Compound & Space group & System & Theory & Cell volume per atom [A^3/atom] & observed \\
\hline
Sc2Ga2Al3N7 (scandium gallium aluminum nitride) & Cm & biaxially strained by -2.4% in the (001) plane & PET-OMAD-S+D3(BJ) (machine-learned potential) & 9 & - \\
ceria (cerium(IV) oxide) & Fm-3m & - & LDA & 13 & volume 13.18 Å³/atom (298 K, diffraction) \\